crystal  space group  system  theory  remark  result  lab value
AlGa₂In₄P₇  #160  -  r2SCAN meta-GGA  -  formation energy from the elements -0.4 eV atom⁻¹  -
AuInSe2  I-42d  on the lattice of AgInSe2  DFT (PBEsol)  -  average nearest-neighbor distance 2.596 angstrom; mean Au-site bond distance (CN = 4) 2.584 angstrom  -
AgFGeSe  #129  -  r2SCAN meta-GGA  -  formation energy from the elements -0.7 eV atom⁻¹  -
Cd3MgSSe3  P3m1  -  SCAN0  -  calculated direct gap E_g,dir 2.825 eV  -
BaSrTiSe4  P21/m  -  HSE06 hybrid DFT  -  calculated band gap E_g 2.7 eV  -
Ru3Ge4  C2/m  -  MACE-MPA-0 (machine-learned potential)  -  incompressibility 158 GPa  -
BaCaO₆Ti₂  #25  -  GW (G₀W₀@PBE)  -  calculated band gap E_g 4.0 eV  -
CaTa₂O₆ (calcium metatantalate)  #123  -  r2SCAN meta-GGA  -  Voigt–Reuss–Hill shear modulus 99.45 GPa; aggregate Young's modulus Y (VRH) 259.1 GPa; single-crystal elastic constant C11 458.6 GPa; single-crystal elastic constant C12 63.33 GPa; single-crystal elastic constant C13 114.4 GPa  -
GeIr₂Ti  #225  -  DFT-LDA  doubtful: it includes the strain energy of another functional's geometry  formation energy from the elements -0.4 eV atom⁻¹  -
C₅H₅FIN  #11  -  HSE06+D3  -  unit cell dimension a 6.799 angstrom; b-axis lattice constant 6.319 angstrom; lattice parameter c 8.732 angstrom; calculated density 2.062 g/cm^3; average nearest-neighbor distance 1.209 angstrom; conventional unit-cell parameter β 105.0 °  -
Ta2SnO6  C2/m  -  DFT (PBEsol)  -  volume 14 Å3/atom  Ta2SnO6 (Cc): volume 12.85 Å³/atom (diffraction)
Al₃N₄Ti  #221  -  DFT (PBEsol)  -  R(589 nm) 5.999 %; index of refraction n for 589 nm light 1.643; optical constant k at λ = 589 nm 0.077; index of refraction n for 193 nm light 2.357; optical constant k at λ = 193 nm 1.024  -
CoPt₇  #225  under biaxial strain of +2% in the (001) plane, other dimensions fixed  DFT-LDA  doubtful  density of states N(E) averaged over approximately E_F ± 0.2 eV 1.525 states/eV per atom  -
AgCu  #11  -  DFT (PBEsol)  -  density of states N(E) averaged over approximately E_F ± 0.2 eV 0.310 states/eV per atom  -
Ag3AsS4  Pmn21  -  WC  -  calculated band gap E_g 0.6 eV  -
Ru2NiAl2  I4mm  -  PET-OMat-S (machine-learned potential)  -  volume 13 Å3/atom  -
BiZnPTe  R-3m  -  rev-vdW-DF2  -  conduction-band effective mass 0.19 m0  -
Mg₅Se₄SnTe₂  #25  -  DFT (PBEsol)  -  formation energy from the elements -0.8 eV atom⁻¹  -
Cd₃Ru₂Y  #191  at 5 gigapascals  HISS  -  volume 19 Å3/atom  -
Bi₂Mn₆Ni  #189  -  HSE06 hybrid DFT  not the ground state; doubtful: it relaxed to a cell whose proportions differ from the given one's by over 8%  magnetization M 3.1 Bohr magnetons per atom  -
As₄GaIn₅N₂  #8  -  PET-OMAD-S (machine-learned potential)  -  formation energy from the elements 0.0 eV atom⁻¹  -
C2ZnN2  I-42d  at 12 GPa  PET-OMat-S+D3(BJ) (machine-learned potential)  -  volume 13 Å3/atom  -
Ni₃Sn₄  #12  -  r2SCAN meta-GGA  -  minimum first-shell distance around Sn 2.534 angstrom; longest Sn–X distance (X = first-shell neighbor) 2.943 angstrom  -
Cd₂Ir₃Ni₃  #47  -  r²SCAN+rVV10  -  magnetization M 0.3 Bohr magnetons per atom  -